compound & symmetry & case & method & result & expt. \\
\hline
BeAl2SeS3 & Ima2 & - & DFT (PBE) & computed minimum vertical gap between the valence and conduction bands 1.44 eV & - \\
CsMnCl$_4$ & P4/mbm & - & r²SCAN+U+rVV10 & magnetization M 0.00 Bohr magnetons per atom & - \\
ferrous sulfide & P4$_2$/mnm & - & DFT (r2SCAN) & magnetization M 0.00 Bohr magnetons per atom & - \\
FeO2 & P-31m & - & r²SCAN+U & maximum local magnetic moment 3.95 Bohr magnetons; μ_0M_s 0.27 T; unsigned degree of spin polarisation at E$_F$ 100 %; energy by which FM order is favored over the best competing order -86 meV per magnetic atom & - \\
MgMnAu$_2$ & Fm$\bar{3}$m & - & DFT (r2SCAN) & E$_{form}$ -0.46 eV/atom & - \\
TiH & I-4m2 & - & DFT (PBEsol) & magnetization M 0.00 Bohr magnetons per atom & - \\
V$_4$Sb$_2$H & I4/mmm & double counting: fixed, kelvin: 600 & PBEsol+DMFT at 600 K with a fixed double counting, paramagnetic & paramagnetic DMFT band gap 0.0 eV; correlation-induced mass enhancement calculated with DMFT 1.5; linear specific-heat coefficient γ (DMFT, per f.u.) 15.5 mJ/(mol K²); largest screened local moment along one axis from paramagnetic DMFT 0.5 Bohr magnetons; maximum root-mean-square z component of the instantaneous local moment in DMFT 2.00 Bohr magnetons & - \\
α-zirconium chloronitride & Pmmn & - & DD-r²SCANH with spin-orbit coupling & excess of the smallest direct bandgap over the fundamental bandgap at the DD-r2SCANH level 0.00 eV & - \\
K$_5$AgBi$_2$ & R$\bar{3}$m & - & r²SCAN+rVV10 & E$_{form}$ -0.45 eV/atom & - \\
potassium tetrathioantimonate & I$\bar{4}$3m & temperature: 300 & PET-MAD, anharmonic (SCPH), at 300 K, on a structure that the potential relaxed and DFT didn't & mean atomic volume at 300 K by SCPH with a machine-learned force field (MLFF) 29.98 Å³/atom & K3SbS4 (Cmc21): volume 29.12 Å³/atom (diffraction) \\
Cs2NaGaF6 & Fm-3m & - & DFT (PBEsol) & cell volume per atom 16.2 Å³/atom & - \\
CsZnAs & P63/mmc & temperature: 300, carriers: electrons, doping: 19 & phonons at Γ and the response to a field (r²SCAN+rVV10) & low-frequency dielectric constant used as input to AMSET 12.5; effective polar-mode energy E$_{po}$ 16 meV & - \\
La4Mg2CuCd & P4/mmm & - & DFT (r2SCAN) & E$_{form}$ -0.17 eV/atom & - \\
lithium molybdenum selenide & P6$_3$/m & - & DFT (r2SCAN) & E$_{form}$ -0.70 eV/atom & - \\
TaVCN & R3m & - & DFT (r2SCAN) & volumetric mass density 10.72 g/cc; E$_{compound}$ − E$_{competing}$ phases 138 meV atom⁻¹; atomization energy per atom 7.14 eV/atom; electronic density of states at the Fermi level N(E$_F$) 0.43 per eV per atom & - \\
nickel dibromide & I4$_1$/amd & - & r²SCAN+rVV10 & volumetric mass density 5.25 g/cc; E$_{compound}$ − E$_{competing}$ phases 101 meV atom⁻¹; atomization energy per atom 3.22 eV/atom & NiBr2 (R-3m): cohesive energy 2.96 eV per atom (heats of formation); NiBr2 (phase not stated): density 5.098 g/cm³ (first of two forms, not specified which, pycnometry) \\
LiCr$_2$F$_6$ & P4$_2$nm & - & DFT (r2SCAN) & E$_{form}$ -2.99 eV/atom & - \\
NaBa$_2$InS$_4$ & Ama2 & - & r²SCAN+rVV10 & E$_{form}$ -1.73 eV/atom & - \\
CsAuHg & P213 & - & DFT (r2SCAN) & E$_{form}$ -0.30 eV/atom & - \\
Tl$_2$Sn$_2$S$_5$ & C2/c & - & r²SCAN+rVV10 & E$_{form}$ -0.51 eV/atom & - \\
β-sodium metagallate & - & - & r²SCANh & magnetization M 0.00 Bohr magnetons per atom & - \\
Co$_3$Ni$_4$Sn & Fmmm & double counting: fixed, kelvin: 600 & PBEsol+DMFT at 600 K with a fixed double counting, paramagnetic & paramagnetic DMFT band gap 0.0 eV; correlation-induced mass enhancement calculated with DMFT 2.8; linear specific-heat coefficient γ (DMFT, per f.u.) 155.6 mJ/(mol K²); largest screened local moment along one axis from paramagnetic DMFT 1.4 Bohr magnetons; maximum root-mean-square z component of the instantaneous local moment in DMFT 1.80 Bohr magnetons & - \\
RbTiH$_4$ & P$\bar{4}$m2 & - & DFT (r2SCAN) & E$_{form}$ -0.14 eV/atom & - \\
BaSrMn$_4$P$_4$ & P4/mmm & transition: Néel & PBE+U linear response, mean field & molecular-field Néel point from a linear-response calculation 963 K & - \\